Computed values

Calculations on trigonal Cd₂Hg₂S₃Se (P3m1, #156) ((10-10) biaxial strain, ε∥ = +2%, ε⊥ = 0) with Stillinger-Weber (force field) (remark: without LO-TO splitting) yield a highest optical phonon frequency at Γ of 356 cm^-1.

With HSE06 hybrid DFT, we obtain for monoclinic SnSi₄Ge₅ (Cm, #8) (under uniaxial strain of +2.4% in the [001] direction, other dimensions fixed) a calculated energy gap of 0.90 eV.

With GGA-PBE, we obtain for trigonal MgZnSSe (P3m1, #156) ((0001) biaxial strain, ε∥ = +2.4%, ε⊥ = 0) a hole conductivity effective mass (directional harmonic mean) of 0.360 m_0, an E_strain of 10.64 meV atom⁻¹ and an average in-plane stress (σxx + σyy)/2 (tensile > 0) of 2.739 GPa.

With TPSS, we obtain for Sc2BiAlO6 (P-6m2) a hole conductivity effective mass (directional harmonic mean) of 0.903 m_0.

Calculations on rhombohedral SnSi₄CGe₄ (R3m, #160) (pressurized to 3 GPa) with GFN1-xTB (tight binding) yield a density of states within about 0.2 eV of the Fermi energy of 0.118 states/eV per atom.

Calculations on tetragonal RhCo₃Ni₄Al₈ (P4/mmm, #123) (sheared by +1.5% between the [110] and [001] axes) with DFT-LDA yield an avg. NN distance rNN of 2.429 angstrom, a min. Rh–1NN distance of 2.521 angstrom and a maximum first-shell Rh–neighbour separation r_max of 2.983 angstrom.

With DFT-LDA, we obtain for TlPbI3 (Pm-3m) (at 2 GPa) a volume of 41.2 Å3/atom. In the lab, TlPbI3 (Cmcm) at ambient pressure shows a volume of 40.81 Å³/atom (diffraction).

With MS2, we obtain for tetragonal CaLi₂ (I4/mmm, #139) a volume of 27.3 Å3/atom. Experiment gives CaLi2 (Fd-3m) a volume of 28.94 Å³/atom (diffraction).

Calculations on rhombohedral copper indium oxide (R-3m, #166) (lattice parameters set to CuRhO₂ values) with r2SCAN meta-GGA yield a calculated minimum direct band gap of 1.783 eV.

Calculations on trigonal Al₃As₂Sb (P3m1, #156) (biaxial ε∥ = +1.5%, (10-10) plane) with r2SCAN meta-GGA yield a lowest zone-center optical phonon frequency (negative if imaginary) of 58.31 cm^-1.

Calculations on TiW2NbC4 (Pmm2) (at 15 GPa) with SevenNet-l3i5 (machine-learned potential) yield a volume of 10.1 Å3/atom.

Calculations on rhombohedral In₄PAsSb₂ (R3m, #160) with SevenNet-0 (machine-learned potential) yield a lowest zone-center optical phonon frequency (negative if imaginary) of 25.40 cm^-1.